First-principles data

compound  space group  system  experiment  theory  remark  result
LaYSc₆  P6̄m2  -  -  r2SCAN+SOC  -  electronic DOS in a window of about ±0.4 eV centered on the Fermi energy 1.605 states/eV per atom
Fr2KYBr6  Fm-3m  (110) surface, 12.4 Å film  -  SG4  -  ionization potential 6.11 eV
ZrTiCu  P4/nmm  (100) slab, 7.6-Å-thick slab  -  r2SCAN+rVV10  -  electron work function 3.61 eV
NiBi4  P4/nbm  -  -  SevenNet-0 (machine-learned potential)  -  heat of formation -0.03 eV atom⁻¹
AuAl₈  I4/mmm  (001) slab, 6.0-Å-thick slab  -  r2SCAN meta-GGA  -  electron work function 4.63 eV
Ti₄VC₂N₃  R3m  Sn_Ti (site 1 of 4), 1 in every 16 substituted  -  SevenNet-0 (machine-learned potential)  -  energy of substitution 5.25 eV
Rb₂AsOF₅  I4mm  -  -  r2SCAN meta-GGA  doubtful  mh* (harmonic average over directions) 4.182 m_e
CdZn3S3Te  P3m1  Cu substituting for Cd (next to 1 S and 3 Te), 1 in 6  -  r2SCAN meta-GGA  -  energy of substitution -0.13 eV
V3Si4Ge2  C2  -  -  r2SCAN meta-GGA  -  Si–neighbour distance averaged over the 10 closest atoms 2.601 Å; Ge–neighbour distance averaged over the 10 closest atoms 2.611 Å
MgAg₃ZnGa  P2₁/m  (100) slab, 22.2-Å-thick slab  -  PET-OMat-S (machine-learned potential)  -  surface energy 0.77 J/m²
LaIrGe₂Si  I4mm  neutral Ir_La, 25-atom supercell, referenced to the pure elements  -  HSE06 hybrid DFT  doubtful: it includes the strain energy of another functional's geometry  E_form 5.28 eV
CoPtNiSi₃  R3m  (112̄0) slab, 7.4-Å-thick slab  -  DFT (PBEsol)  doubtful: the cells may differ in a second way, such as a distortion that only some of them made, so their differences needn't come from the stated change  surface energy 1.76 J/m²
MgAg₈Sn₂  P1̄  neutral Cᵢ, 33-atom supercell, referenced to the pure elements  -  r2SCAN meta-GGA  -  E_form 3.46 eV
SeS  P2₁2₁2₁  As_S (site 2 of 2), 1 in every 16 substituted  -  rVV10  -  energy of substitution 0.56 eV
CuGa₂Te₄  I4̄2m  (101) slab, 5.2-Å-thick slab  -  vdW-DF-cx  doubtful: it includes the strain energy of another functional's geometry  surface energy 0.55 J/m²
Rh₃Sn₄  R3̄m  (112̄0) slab, 10.2-Å-thick slab  -  r2SCAN meta-GGA  -  electron work function 4.46 eV
Ti₃Ru  Cmcm  Ni_Ru, 1 in every 8 substituted  -  optB86b-vdW  doubtful: it includes the strain energy of another functional's geometry  energy of substitution 0.75 eV
RuCoCu2Al5  Imm2  (010) surface, 6.2 Å film  -  MS-PBEl  doubtful  electron work function 4.22 eV
CuC4N6  P42/mnm  -  CuC4N6 (Pnnm): ordered moment 1.05 μB (powder, for Cu)  vdW-DF-cx  -  largest single-site spin moment (m_max) 0.621 μB
SrCa₂PbTe₄  P2/m  neutral Srᵢ, 32-atom supercell  -  HSE06 hybrid DFT  -  calculated largest energy gap near the Fermi level 1.165 eV; calculated electronic gap between occupied and empty levels 1.165 eV
Ta2WMoSe8  P1  -  -  r2SCAN+rVV10  doubtful: the cells may differ in a second way, such as a distortion that only some of them made, so their differences needn't come from the stated change  electronic DOS in a window of about ±0.4 eV centered on the Fermi energy 0.455 states/eV per atom
1T-PdSe₂  -  (112̄0) slab, 5.6-Å-thick slab  PdSe2 (puckered pentagonal layered, Pbca): work function 4.88 eV (film, 20 layers, Kelvin probe force microscopy)  rMGGAC  -  electron work function 5.48 eV
SrCaRh₂Ge₂  P4mm  -  -  r2SCAN meta-GGA  -  a 4.204 Å; c-axis length 7.394 Å
BeAg₂SnTe₃S  P1  -  -  BEEF-vdW  -  electron effective mass 0.09 m_e